Computed values

Calculations on molybdenum phosphide [P-6m2, #187] (-3% uniaxial strain along [11-20]) with DFT (PBEsol) yield a volume per atom of 13.9 Å^3/atom. As measured, unstrained MoP (P-6m2) has a volume of 14.35 Å³/atom (diffraction). Calculations on Sc3Y2GaN6 [R3] with r2SCAN meta-GGA yield a static dielectric constant κ of 28.8. Calculations on ordered Ga0.5Al0.5As0.875Sb0.125 [Pm, #6] with PET-OMAD-S (machine-learned potential) yield a volume per atom of 23.5 Å^3/atom. With DFT (PBE), we obtain for CuAl5 [P4/mmm] a volume per atom of 15.5 Å^3/atom. With DFT-LDA, we obtain for an ultrathin sheet of ordered Sn0.5Ge0.5O a valence band maximum below the vacuum level of 5.86 eV. With DFT (PBE), we obtain for cubic perovskite STO (+1% uniaxial strain along [001]) a strain energy E_s of 0.891 meV atom⁻¹ and a uniaxial stress σ (positive in tension) of 2.550 GPa. With DFT (PBE), we obtain for Fe6Al2C (iron aluminum carbide) [P4/mmm, #123] an E_form of -0.20 eV atom⁻¹. Calculations on TiPtSi (titanium platinum silicide) [F-43m, #216] (-0.5% uniaxial strain along [001]) with B3LYP yield a theoretical smallest direct gap of 2.981 eV.